Within MACE-MPA-0 (machine-learned potential), ordered In0.25Al0.75N in No. 156 (ε_biax = -1.5% in the (0001) plane) is found to have a V/N of 11.6 A^3/atom.
Within PBEsol, SrSc2NbO6 in R32 (at 4.5 GPa) is found to have a V/N of 12.1 A^3/atom.
Ga3AlP2As2 in No. 38 (-1.2% uniaxial strain parallel to [010]) was studied in PBE, where its V/N equals 22.1 A^3/atom.
Within PET-OMAD-S (machine-learned potential), 15R-ZnS (ε_biax = -1% in the (0001) plane) is found to have a V/N of 19.0 A^3/atom. Experiment gives unstrained ZnS (15-layer polytype, R3m) a volume of 19.85 Å³/atom (diffraction).
PtCu2Al6 in I4/mmm (at 3 GPa) was studied in MS2, where its V/N equals 15.8 A^3/atom.
Within rigid-ion Morse (force field), Ba2ZrTiO6 in No. 123 (+3% uniaxial strain parallel to [110]) is found to have a V/N of 14.1 A^3/atom.
ordered Ge0.75Si0.25 in No. 12 (+1% uniaxial strain parallel to [001]) was studied in MACE-MPA-0 (machine-learned potential), where its V/N equals 22.6 A^3/atom.
Within PBE, hexagonal close-packed Re is found to have a V/N of 15.0 A^3/atom. Experiment gives it a volume of 14.71 Å³/atom (diffraction).
AuInClBr in No. 38 was studied in optB88-vdW, where its V/N equals 25.5 A^3/atom.
Within LDA, MnNiSSe in No. 26 (-0.5% uniaxial strain parallel to [100]) is found to have a V/N of 16.5 A^3/atom.
InCu3O2 in No. 166 (ε_biax = +3.6% in the (0001) plane) was studied in CHGNet 0.3.0 (machine-learned potential), where its V/N equals 15.3 A^3/atom.
Within MACE-MPA-0 (machine-learned potential), CoPd in No. 187 is found to have a V/N of 13.4 A^3/atom.
Si5C3Ge2 in I-4m2 (-0.8% biaxial strain in the (001) plane) was studied in PBEsol, where its V/N equals 13.7 A^3/atom.
Within PBEsol, Hf2TiP2O in I4/mmm is found to have a V/N of 15.4 A^3/atom.
cubic Laves phase SrIr2 was studied in r2SCAN, where its V/N equals 19.1 A^3/atom.
Within PBE, NbZr2O6 in No. 139 (ε_biax = +1.2% in the (110) plane) is found to have a V/N of 11.2 A^3/atom.